formula & symmetry & system & functional & remark & result & observed \\
\hline
TaWTe4 & P-6m2 & neutral vacancy on the tellurium sublattice (VTe) (next to 3 W), 24-atom cell & RPBE & doubtful & density of states within about 0.4 eV of the Fermi energy 0.505 states/eV per atom & - \\
ordered Ge1.5Si1.5N4 & R-3m & - & DFT-PBE & - & a 5.694 Å; lattice constant c 13.94 Å & - \\
SnGeSi8C10 & P1 & - & DFT-PBE & - & energy of mixing ΔE_mix (reference states: SnSi4C5 and GeSi4C5, both in space group Cm) 4.785 meV per atom & - \\
HfZrS2Te2 & - & neutral vacancy on the tellurium sublattice (VTe) (next to 1 Hf and 2 Zr) in a sheet, 36-atom cell & DFT-PBE & - & distance between the outermost atomic planes 3.452 Å; average outward movement of the atoms coordinating the defect site 0.341 Å; largest host-atom relaxation distance 0.354 Å & - \\
W2SeTe3 & P3m1 & neutral W interstitial, 24-atom cell, from the pure elements & rev-vdW-DF2 & - & formation energy E_f 4.1 eV & - \\
ordered Zr0.5Ti0.5N & P-6m2 & (11-20) face, 6.1 Å film & DFT (LDA) & - & WF 3.7 eV & - \\
HfNbCN & R3m & - & DFT-r2SCAN & doubtful: it includes the strain energy of another functional's geometry & formation energy per atom -1.3 eV atom⁻¹ & - \\
LiF & Fm-3m & - & PET-MAD-S 1.6 (machine-learned potential) & - & atomic volume 8 Å³/atom & volume 8.17 Å³/atom (diffraction) \\
Mn2Fe3 & Immm & (001) face, 12.5 Å film & DFT-PBE & doubtful & surface formation energy 2.9 J/m2 & - \\
Ti4MoAl3 & Cm & under -3% of biaxial strain in the (100) plane (on the ordered crystal's own axes) & DFT-r2SCAN & - & density of states within about 0.4 eV of the Fermi energy 0.869 states/eV per atom & - \\
Ga2NAs & P3m1 & nitrogen-site carbon (CN), 25% C & DFT-PBEsol & - & density of states within about 0.4 eV of the Fermi energy 0.131 states/eV per atom & - \\
AlBNSb & R3m & neutral vacancy on the boron sublattice (VB), 28-atom cell, from the pure elements & SevenNet-l3i5 (machine-learned potential) & - & formation energy E_f -0.5 eV & - \\
4H-SnSe2 & - & tin-site indium (InSn), under -3% of biaxial strain in the (0001) plane, 1 in 8 & PBE+D3(BJ) & - & computed highest occupied to lowest unoccupied eigenvalue gap 0.000 eV & - \\
SrCaTi2O6 & I-42m & - & DFT-r2SCAN & - & a 5.442 Å; lattice constant c 7.841 Å & - \\
Ag2NiSn & P4/nmm & - & DFT-PBE & - & density of states within about 0.2 eV of the Fermi energy 0.434 states/eV per atom & - \\
InCl & Cmcm & (001) surface, 9.0 Å film & DFT-PBE & - & ionization potential (IP) 5.2 eV & - \\
HfMoP & P-62m & - & DFT-PBE & doubtful: the k-mesh, or the interpolation on it, may be too coarse & density of states within about 0.2 eV of the Fermi energy 0.393 states/eV per atom & - \\
beta-TaNO & P21/c & (001) surface, 10.2 Å film & DFT-PBEsol & - & surface formation energy 1.9 J/m2 & - \\
HfZrS4 & C2/m & - & PET-OMat-S+D3(BJ) (machine-learned potential) & - & atomic volume 22 Å³/atom & - \\
arsenopyrite-type RuSbS & - & (001) face, 5.7 Å film & DFT-HSE06 & - & computed energy band gap 0.0 eV & - \\
BiRuO3 & R3c & bismuth-site hafnium (HfBi), 1 in 6 & RPBE & doubtful: it includes the strain energy of another functional's geometry & substitution energy E_sub -5.4 eV & - \\
LuAgSe2 & P212121 & (001) face, 6.7 Å film & DFT-PBEsol & - & ionization potential (IP) 6.1 eV & - \\
Li3Mg5 & Im-3m & - & DFT-PBEsol & - & B_0 29 GPa & - \\
ordered W0.5Mo0.5S2 & Cm & freestanding sheet, 1 layer & DFT (LDA) & - & ionization potential (IP) 5.8 eV & - \\
C15 ZrV2 & Fd-3m & vanadium-site manganese (Mn_V), 1 in 16 & DFT-PBEsol & doubtful & density of states within about 0.4 eV of the Fermi energy 1.529 states/eV per atom & - \\
Hg4S2SeTe & Cm & (010) surface, 10.8 Å film & DFT-PBEsol & - & ionization potential (IP) 5.3 eV & - \\
Fe2CoPd & P4/mmm & (110) face, 5.8 Å film & SevenNet-0 (machine-learned potential) & - & surface formation energy 1.7 J/m2 & - \\
TiTaSi4 & - & (110) film, about 8 Å thick (on the ordered crystal's own axes), with Al for the outermost Si & DFT-PBEsol & - & density of states within about 0.2 eV of the Fermi energy 0.506 states/eV per atom & - \\
CeTe3 & Cmcm & - & PET-OMat-S (machine-learned potential) & doubtful: it includes the strain energy of another functional's geometry & formation energy per atom -1.0 eV atom⁻¹ & - \\
3R-MoSSe & R3m & sheet, 2 layers & DFT (LDA) & doubtful & electron affinity 5.0 eV & - \\
TiTaAl6 & P4/mmm & neutral aluminum on the tantalum site (AlTa), 32-atom cell, from the pure elements & PET-OMat-S (machine-learned potential) & - & formation energy E_f 1.8 eV & - \\
PbSiCTe & R3m & - & r2SCAN+rVV10 & - & formation energy per atom 0.6 eV atom⁻¹ & - \\